First-principles data

compound	symmetry	system	method	result	experiment
CrN₂W	P3m1, #156	-	PBE	mass density 9.740 g/cc; ⟨dNN⟩ 1.900 angstrom; a 3.008 angstrom; cell length c 5.742 angstrom; average nearest-neighbor distance at the 4-coordinate Cr site 1.861 angstrom	-
C₃GePb₄	R3m, #160	-	rev-vdW-DF2	mass density 8.820 g/cc; ⟨dNN⟩ 2.369 angstrom; a 3.891 angstrom; mean first-shell distance ⟨R⟩ for the Pb site 2.351 angstrom	-
CuBS2	I-42d	-	PBEsol	mass density 4.172 g/cc; ⟨dNN⟩ 2.014 angstrom; a 4.946 angstrom; cell length c 9.011 angstrom; average nearest-neighbor distance at the 4-coordinate B site 1.938 angstrom	a = 5.044, c = 8.947 Å (powder X-ray diffraction)
ordered NbSSe₀.₅Te₀.₅	P3m1, #156	-	PBE+D3(BJ)	mass density 6.093 g/cc; ⟨dNN⟩ 2.561 angstrom; a 3.394 angstrom; cell length c 12.47 angstrom; average nearest-neighbor distance at the 6-coordinate Nb site 2.580 angstrom	-
FeNbS₂Se₂	P6̄m2, #187	-	rVV10	mass density 5.197 g/cc; ⟨dNN⟩ 2.472 angstrom; a 3.364 angstrom; cell length c 12.09 angstrom; average nearest-neighbor distance at the 6-coordinate Nb site 2.501 angstrom	-
InP	Pa-3	-	PBEsol	mass density 5.255 g/cc; ⟨dNN⟩ 2.527 angstrom; a 7.170 angstrom; average nearest-neighbor distance at the 4-coordinate P site 2.568 angstrom	InP (F-43m): density = 4.79 g/cm³ (300 K)
Sr2SnTiO6	P4/mmm	-	PBEsol	mass density 5.763 g/cc; ⟨dNN⟩ 2.120 angstrom; a 3.987 angstrom; cell length c 7.935 angstrom; average nearest-neighbor distance at the 6-coordinate Sn site 2.015 angstrom	-
ordered Cd₀.₅Hg₀.₅Te	R3̄m, #166	-	PBEsol	mass density 8.687 g/cc; ⟨dNN⟩ 2.997 angstrom; a 4.242 angstrom; cell length c 20.90 angstrom; average nearest-neighbor distance at the 6-coordinate Cd site 2.988 angstrom	-
Sn3S2Se4	C2/m	C2/m order with 33% unlike pairs	PBE+D3(BJ)	mass density 5.515 g/cc; ⟨dNN⟩ 2.658 angstrom; a 19.63 angstrom; length of lattice vector b 3.788 angstrom; cell length c 5.960 angstrom; lattice angle β of the conventional cell 90.39 degrees	-
BiSe₆Sr₂Ti	P4/mmm, #123	-	PBE	mass density 5.048 g/cc; ⟨dNN⟩ 2.770 angstrom; a 5.330 angstrom; cell length c 10.49 angstrom; average nearest-neighbor distance at the 6-coordinate Bi site 2.714 angstrom	-
ordered GaSe₀.₇₅S₀.₂₅	P6̄m2, #187	-	PBE+D3(BJ)	mass density 4.814 g/cc; ⟨dNN⟩ 2.435 angstrom; a 3.727 angstrom; cell length c 31.41 angstrom	-
BaO	P4/nmm	-	PBE+D3(BJ)	mass density 6.244 g/cc; ⟨dNN⟩ 2.574 angstrom; a 4.657 angstrom; cell length c 3.759 angstrom; average nearest-neighbor distance at the 4-coordinate Ba site 2.574 angstrom	BaO (cubic, Fm-3m): density = 5.992 g/cm³ (single crystal, 298 K)
AgAuSe	Cmme	-	PBE	mass density 7.106 g/cc; ⟨dNN⟩ 2.446 angstrom; a 7.537 angstrom; length of lattice vector b 8.733 angstrom; cell length c 5.450 angstrom; average nearest-neighbor distance at the 4-coordinate Ag site 3.131 angstrom	-
gallium nitride	-	-	LDA	mass density 6.268 g/cc; ⟨dNN⟩ 1.930 angstrom; a 3.156 angstrom; cell length c 5.144 angstrom; average nearest-neighbor distance at the 4-coordinate Ga site 1.931 angstrom	density = 6.1 g/cm³ (hexagonal, 293 K), a = 3.19, c = 5.177 Å (hexagonal, polycrystal, powder X-ray diffraction)
Cl₄CuIn	P2/m, #10	-	PBE+D3(BJ)	mass density 3.860 g/cc; ⟨dNN⟩ 2.530 angstrom; a 5.791 angstrom; length of lattice vector b 3.719 angstrom; cell length c 6.399 angstrom; lattice angle β of the conventional cell 91.66 degrees	-
Al₂In₅N₅Sb₂	R3m, #160	-	r²SCAN	mass density 5.986 g/cc; ⟨dNN⟩ 2.138 angstrom; a 3.480 angstrom; cell length c 74.70 angstrom; average nearest-neighbor distance at the 4-coordinate N site 2.120 angstrom	-